Calculated properties

Q: What does PBEsol give for tetragonal HfGe3O8 (P-42m)?
A: The me* is 0.26 m_0.

Q: What does PBE give for tetragonal Al2PtTa (I4/mmm)?
A: The D_calc is 11.20 g/cm^3, the mean nearest-neighbour distance is 2.815 Å, the lattice parameter along the a axis is 4.023 Å, the cell length c is 7.877 Å and the average nearest-neighbor distance at the 12-coordinate Pt site is 2.825 Å.

Task: estimate the LDA result for rhombohedral Ba3CaO8 (R-3).
Answer: volume 16.1 A^3/atom

Task: estimate the PET-OMat-S (machine-learned potential) result for RhRuAl2 (P4/mmm).
Answer: B0 195 GPa

Task: estimate the LDA result for monoclinic GaInCu2O4 (P2/m) (-2% uniaxial strain along [100]).
Answer: me* 0.49 m_0

Q: What does r2SCAN give for perovskite-type Rh3YB (+1.5% biaxial strain in the (110) plane)?
A: The D_calc is 9.137 g/cm^3, the mean nearest-neighbour distance is 2.263 Å, the shortest center-to-vertex distance in the B coordination polyhedron is 2.092 Å, the distance from B to its farthest first-shell neighbor is 2.121 Å and the lattice strain perpendicular to the (110) planes is -1.243 %.

Task: estimate the WC result for hexagonal Cu2SSe (P-6m2).
Answer: formation enthalpy -0.06 eV atom⁻¹

Task: estimate the PBE result for monoclinic WHfO5 (Pm) (+1% biaxial strain in the (001) plane).
Answer: energy relative to the unstrained structure 2.438 meV atom⁻¹ and half-trace of the in-plane stress tensor (compression negative) 2.816 GPa

Q: What does PBEsol give for LiInSe2 (P-4m2)?
A: The elastic stiffness c13 is 28.02 GPa, the elastic stiffness c33 is 42.21 GPa, the elastic stiffness c44 is 15.60 GPa, the Poisson's ratio (Hill) is 0.334, the polycrystalline longitudinal sound velocity is 3.459 km s⁻¹ and the aggregate shear-wave velocity VS is 1.728 km s⁻¹.

Task: estimate the PBEsol result for Ni6GaAl (P4/mmm) (+3% biaxial strain in the (001) plane, other dimensions held).
Answer: calculated VBM–CBM gap 0.00 eV

Q: What does HSE06@PBE give for tetragonal Sn2PbBaO6 (P4/mmm) (P4/mmm order with 67% unlike pairs)?
A: The calculated VBM–CBM gap is 2.37 eV.

Q: What does PBEsol give for TaNb3O8 (C2/m)?
A: The volume is 11.7 A^3/atom.

Q: What does PBE+D3 give for zinc-blende HgSe (F-43m)?
A: The volume is 29.7 A^3/atom.
When it is measured, the volume is 27.98 Å³/atom (diffraction).

Task: estimate the PBE result for trigonal GaCaLiAs2 (P3m1) (remark: doubtful).
Answer: elastic stiffness c44 29.81 GPa, Poisson's ratio (Hill) 0.230, polycrystalline longitudinal sound velocity 4.515 km s⁻¹, aggregate shear-wave velocity VS 2.674 km s⁻¹ and Debye temperature ΘD from the average sound velocity 314.6 K

Task: estimate the PBEsol result for CdVO3 (Cmmm).
Answer: net magnetic moment μ 0.20 Bohr magnetons per atom
As measured, CdVO3 (Pnma) has a net moment of 0.2 μB/atom (roughly, at 2 K, by SQUID magnetometry, on a polycrystal).

Task: estimate the PBE result for cubic GaMn3N (Pm-3m).
Answer: formation enthalpy -0.32 eV atom⁻¹

Q: What does PBE give for Mo4BCP2 (P-3m1)?
A: The volume is 12.8 A^3/atom.

Q: What does GFN1-xTB (tight binding) give for rhombohedral SnSi4C5 (R3m) (+1.2% biaxial strain in the (10-10) plane)?
A: The volume is 11.9 A^3/atom.

Q: What does PBE+D4 give for orthorhombic Al2Ga2AsP3 (Fmm2)?
A: The reciprocal of the direction-averaged inverse hole effective mass is 0.252 m_0.

Task: estimate the PBE result for Al2Se3 (C2/m).
Answer: D_calc 4.231 g/cm^3, mean nearest-neighbour distance 2.439 Å, lattice parameter along the a axis 16.46 Å, unit-cell parameter b 3.832 Å, cell length c 7.424 Å and β (conventional cell) 102.8 degrees
Measurements on Al2Se3 (defect wurtzite, P63mc) find a density of 3.91 g/cm³.

Task: estimate the rev-vdW-DF2 result for hexagonal AlN (P63/mmc).
Answer: volume 15.5 A^3/atom
Experiment gives AlN (P63mc) a volume of 10.43 Å³/atom (diffraction).

Q: What does LDA give for tetragonal Ru2Ti2CN (I-4m2)?
A: The volume is 11.2 A^3/atom.

Task: estimate the PBE result for rhombohedral BiLiO3 (R-3) (on the lattice of LiNbO3).
Answer: lowest zone-center optical phonon frequency (negative if imaginary) 92.22 cm^-1, mean clamped-ion dielectric constant 5.097 and n_avg (long-wavelength limit, mean over directions) 2.258

Task: estimate the LDA result for rhombohedral SnPbS2 (R3m) (on the lattice of PbHgS2).
Answer: DOS within ~0.2 eV of EF 0.256 states/eV per atom and mean carrier speed at the Fermi energy 3.215 10⁵ m/s